Simulation summary

Q: What does r2SCAN+rVV10 give for MoPtSe4 [C2/m]?
A: The density of states within about 0.2 eV of the Fermi energy is 0.511 states/eV per atom.

Task: estimate the PBE result for BiAlO3 [No. 160] (under 2.5 GPa).
Answer: V/N 11.3 A^3/atom

Q: What does SCAN give for cobalt diantimonide [No. 58]?
A: The density of states within about 0.2 eV of the Fermi energy is 0.278 states/eV per atom.

Task: estimate the PBEsol result for MgZn2O3 [No. 164] ((0001) in-plane biaxial strain of +4.5%, no out-of-plane cell relaxation).
Answer: calculated E_g (direct) 1.417 eV
Measurements on MgZn2O3 (alloy, P63mc) find a band gap of 3.99 eV (film, optical transmission).